Crystal & Symmetry & System & measured & Functional & Remark & Result \\
\hline
magnesium cadmium indium iodide MgCdIn$_2$I$_6$ & P2$_1$/m & - & - & r2SCAN+rVV10 & - & net magnetization 0.00 μ_B/atom \\
Sr$_2$Ca$_5$Zn$_2$As$_2$Se$_6$ & P-3m1 & - & - & r2SCAN+rVV10 & - & E-modulus 90 GPa \\
KNa$_2$SbSe$_3$ & P2$_1$3 & (301) slab & - & r2SCAN+rVV10 & - & surface energy γ 0.39 J/m^2 \\
NiIr3Pt3Au3 & R-3m & - & - & r²SCAN & - & ΔE$_f$ 0.15 eV atom⁻¹ \\
NaSr$_2$Ir$_6$Be$_2$B$_4$ & Fddd & - & - & r²SCAN & - & atomic volume 15.5 Å³ per atom \\
scandium vanadium carbide Sc$_2$V$_3$C$_4$ & I4/m & (120) slab & - & r²SCAN & - & surface energy γ 1.75 J/m^2 \\
cubic BaZrO3 & Pm-3m & no spin & BaZrO3 (Pm-3m): formation enthalpy = -1780 kJ/mol (298 K, Barin's thermochemical tables) & r²SCAN & - & ΔE$_f$ -3.60 eV atom⁻¹ \\
indium niobium molybdenum oxide InNbMoO$_7$ & P2$_1$/m & - & - & r2SCAN+rVV10 & - & calculated energy gap 2.38 eV \\
rutile GeO$_2$ & P4$_2$/mnm & face: (0 0 1) & - & r2SCAN, with faces that a learned potential relaxed and DFT didn't & - & energy of formation of a 5 nm nanocrystal based on surface slabs optimised with an ML potential instead of DFT -1.697 eV atom⁻¹ \\
CuNbSe2 & P63mc & - & - & HSE06 & - & calculated minimum direct band gap 1.58 eV; calculated fundamental gap including spin–orbit effects 0.61 eV \\
strontium silver oxide Sr$_4$AgO$_6$ & C2/c & - & - & r²SCAN & - & ΔE$_f$ -2.21 eV atom⁻¹ \\
Na$_2$SbAsO$_6$ & Imma & He$_{i}$ defect & - & r²SCAN & - & binding energy (BE) of one additional He atom -0.16 eV; volume change on inserting one He atom 0.6 Å3; change in the cell's net magnetic moment due to a single helium interstitial 0.00 μ_B \\
LiZn2Ta2F15 & R-3c & - & - & G0W0@r2SCAN, before the exciton & - & calculated G0W0 band gap without excitonic effects 8.89 eV \\
calcium beryllium aluminum silicide Ca$_2$BeAl$_2$Si$_3$ & P3m1 & - & - & r²SCAN & - & net magnetization 0.00 μ_B/atom \\
Ni3RhPt2 & P4/mmm & (103) surface & - & r²SCAN & - & meta-GGA (r2SCAN) adsorption energy for *O 0.20 eV \\
cesium scandium carbide CsSc$_{22}$C$_{17}$ & P-1 & - & - & r²SCAN & - & shear modulus 58 GPa; E-modulus 148 GPa \\
PaMn2 & Fd-3m & elements: metals & - & r²SCAN & - & minimum anti-site pair energy 1.85 eV \\
magnesium gallium nitride Mg$_3$Ga$_3$N$_5$ & R3m & - & - & HSE06 & - & calculated minimum direct band gap 2.30 eV; calculated fundamental gap including spin–orbit effects 2.29 eV; volumetric mass density 4.52 g/cm³; ΔE vs. competing phases 59 meV/atom \\
zinc indium titanium oxide ZnIn$_2$TiO$_6$ & Ibca & - & - & HSE06 & - & calculated energy gap 3.83 eV \\
Mg-Pt-Ga compound MgPtGa$_2$ & Cmcm & (111) slab & - & r²SCAN & - & work function Φ 4.07 eV \\
Cs-Na-Pt-Cu compound Cs$_2$Na$_{10}$Pt$_{13}$Cu$_{10}$ & C2/m & - & - & PBEsol & - & calculated energy gap 0.00 eV \\
orthorhombic LaYO3 & Pnma & - & - & HSE06 & - & atomic volume 15.2 Å³ per atom \\
ordered CoSb$_{1.5}$As$_{1.5}$ & R-3 & (10-11) slab & - & r²SCAN & on (10−11), nearest to Co and Sb & kinetic barrier to dissociative adsorption of H$_2$ gas with the r2SCAN meta-GGA 0.19 eV \\
CsRbTa$_4$O$_{10}$F$_2$ & I-4m2 & - & - & r²SCAN & - & calculated energy gap 4.12 eV \\
MgGa$_2$SiP$_4$ & I-42m & - & - & G0W0 with the Wannier-Mott model (from r2SCAN) & with the binding by the Wannier-Mott model & calculated optical band gap (G0W0-BSE) 2.37 eV; G0W0-BSE energy of the first direct exciton 2.37 eV \\
Ca$_5$Mg$_4$(AsO$_4$)$_6$ & I4$_1$22 & - & - & r²SCAN & - & volumetric mass density 3.99 g/cm³; ΔE vs. competing phases -25 meV/atom; cohesive energy 5.04 eV atom⁻¹ \\
Cs$_2$Ag$_3$Cu$_3$Ge$_8$Si$_6$S$_{24}$ & R3 & - & - & r2SCAN+rVV10 & - & B$_0$ 41 GPa \\
Cr$_2$MnGeC$_6$Te$_2$ & P3m1 & - & - & r²SCAN & - & calculated energy gap 0.00 eV \\
calcium aluminum oxide Ca$_4$Al$_6$O$_{13}$ & I-43m & (100) slab & - & r²SCAN & - & surface energy γ 1.68 J/m^2 \\
hafnium palladium silicide Hf$_6$Pd$_{16}$Si$_7$ & Fm-3m & Pd$_{i}$ defect & - & r²SCAN & - & binding energy (BE) of one additional Pd atom 0.55 eV; volume change on inserting one Pd atom 12.9 Å3; change in the cell's net magnetic moment due to a single palladium interstitial 0.00 μ_B \\
MgCrO4 & C2/m & - & MgCrO4 (phase not stated): formation enthalpy = -318.3 kcal/mol & r²SCAN & - & ΔE$_f$ -2.26 eV atom⁻¹ \\
Zn$_2$Ge$_3$O$_8$ & Pmn2$_1$ & (110) slab & - & r²SCAN & - & surface energy γ 1.15 J/m^2 \\